DFT results

cubic KNbO3 (+3% uniaxial strain parallel to [001]) was studied in PBEsol, where its calculated lowest direct bandgap equals 2.077 eV.

Within HSE06, ZrIr2Co (space group P4/mmm) (remark: without LO-TO splitting) is found to have a highest Γ-point phonon frequency of 230 cm⁻¹.

BaSrTl4S4 (space group P2/m) was studied in r2SCAN+rVV10, where its hole conductivity effective mass (directional harmonic mean) equals 0.368 mₑ.

Within LDA, In5GeS4 (space group I4/m) is found to have a calculated band gap of 0.00 eV.

Within PBEsol+DMFT, Mn3Sn (space group P63/mmc) (P = 6 GPa) is found to have a maximum dynamically screened moment of a d shell in the paramagnetic state of 1.876 μB and an instantaneous d-shell moment (maximum over sites) of 2.594 μB.

Within LDA, Si2H8NO2P (space group P21/c) (remark: doubtful) is found to have a hole conductivity effective mass (directional harmonic mean) of 4.646 mₑ.

Within PBEsol, Ba2In7Sn (space group P-4m2) is found to have a volume per atom of 29.4 Å³ per atom.

Within HSE06, Zr6CuP2 (space group P-62m) is found to have a C33 of 203.7 GPa, a C44 of 91.31 GPa, a VRH Poisson's ratio of 0.258, an isotropic aggregate VP of 6.032 km/s, a transverse wave speed cT in a polycrystalline solid of 3.445 km/s and a θD from the mean sound velocity of 428.6 K.

Hg5ZnSe5Te (space group P3) ((0001) biaxial strain, ε = +1%) was studied in OFR2, where its volume per atom equals 29.1 Å³ per atom.

CH7N7O4 (space group Pc) ((001) biaxial strain, ε = +2.4%) was studied in r2SCAN+D4 (remark: doubtful), where its electron band mass equals 8.07 mₑ.

Ba2HfBiO6 (space group R-3) was studied in rMS-RPBEl, where its volume per atom equals 16.0 Å³ per atom.

Within HSE06, La3CuZrS7 (space group P63) ((10-10) biaxial strain, ε = +1.2%) is found to have an electron band mass of 0.70 mₑ.

RbCrTeO6 (space group P312) was studied in vdW-DF2, where its largest single-site spin moment (m_max) equals 0.986 μB, its MAE per atom (> 0 for easy axis) equals -0.008 meV atom⁻¹, its MAE density (easy axis if positive) equals -0.079 MJ/m³ and its orbital magnetic moment μL of the most magnetic species equals -0.004 μB.

Sr4AuZn3 (space group Pmm2) was studied in r2SCAN+D4+SOC (remark: doubtful: it includes the strain energy of another functional's geometry), where its E_form equals -0.33 eV/atom.

Within rVV10, Si2H2Cl4 (space group P21/c) (P = 2 GPa) is found to have a lowest optical phonon frequency at Γ (imaginary shown as negative) of 49.16 cm⁻¹.

Within r2SCAN, SiCoGe (space group Pnma) (-1% uniaxial strain parallel to [010]) is found to have a mean density of states in a window of roughly ±0.4 eV centred on EF of 0.557 states/eV per atom, a strain energy per atom of 0.762 meV atom⁻¹ and a uniaxial stress σ (positive in tension) of -1.706 GPa.

Li3Cu7 (space group C2/m) was studied in r2SCAN, where its volume per atom equals 11.7 Å³ per atom.

Within PBEsol, Hf2NbFe4Ge4 (space group Immm) is found to have a mean density of states in a window of roughly ±0.4 eV centred on EF of 0.895 states/eV per atom, a spin polarisation near the Fermi level of -27.08 % and a largest single-site spin moment (m_max) of 1.173 μB.

Eu2CN2Cl2 (space group C2/m) was studied in r2SCAN (remark: doubtful), where its hole conductivity effective mass (directional harmonic mean) equals 5.852 mₑ.

Within PET-OMat-S (machine-learned potential), CrMn2Ni (space group Fm-3m) is found to have an E_form of -0.02 eV/atom.

Pt3CuNiAl3 (space group I4mm) ((100) biaxial strain, ε = +1%) was studied in r2SCAN, where its volume per atom equals 14.1 Å³ per atom.

Within r2SCAN, B2 LuZn (under biaxial strain of -2.4% in the (001) plane, other dimensions fixed) is found to have a mean nearest-neighbour distance of 2.954 Å, a shortest Zn nearest-neighbour distance of 2.954 Å and a distance from Zn to its farthest first-shell neighbor of 2.954 Å.

Within HSE06, ZnGeO3 (space group Amm2) is found to have a calculated lowest direct bandgap of 3.371 eV.

Cs2NaRuC6N6 (space group Fm-3m) was studied in PBEsol, where its mean density of states in a window of roughly ±0.4 eV centred on EF equals 0.351 states/eV per atom, its spin polarisation near the Fermi level equals -44.72 % and its largest single-site spin moment (m_max) equals 0.646 μB.

Pd2Si5GeP4 (space group P1) (-4.5% uniaxial strain parallel to [010]) was studied in r2SCAN, where its calculated lowest direct bandgap equals 1.038 eV.

Within mBJ, ordered Na0.8K0.2I (space group R-3m) (cell parameters taken from Na4AgI5) is found to have a hole conductivity effective mass (directional harmonic mean) of 1.440 mₑ.

Within r2SCAN, InB3P3As (space group Cm) ((001) biaxial strain, ε = +1%) is found to have a cell parameter a of 13.12 Å, a lattice constant b of 3.476 Å, a c-axis length of 6.116 Å, a D_calc of 4.191 g cm⁻³, a mean nearest-neighbour distance of 2.082 Å and a shortest In nearest-neighbour distance of 2.378 Å.

ScBi (space group P213) was studied in mBEEF, where its volume per atom equals 25.5 Å³ per atom.

Sr2FeWO6 (space group Fm-3m) (FM) was studied in WC, where its mean density of states in a window of roughly ±0.4 eV centred on EF equals 0.229 states/eV per atom, its spin polarisation near the Fermi level equals -49.12 % and its largest single-site spin moment (m_max) equals 3.530 μB. Experiment gives Sr2FeWO6 (P21/c) an ordered moment of 3.86 μB (for Fe, 10 K, neutron powder diffraction).

TaRe2S4Se2 (space group P3m1) was studied in RPA@r2SCAN, where its E_form equals -0.53 eV/atom.

Within rev-vdW-DF2, In2B2N3As (space group Imm2) is found to have a volume per atom of 13.4 Å³ per atom.

Ti2MoRh (space group Fm-3m) was studied in PET-OMat-S (machine-learned potential), where its E_form equals -0.51 eV/atom.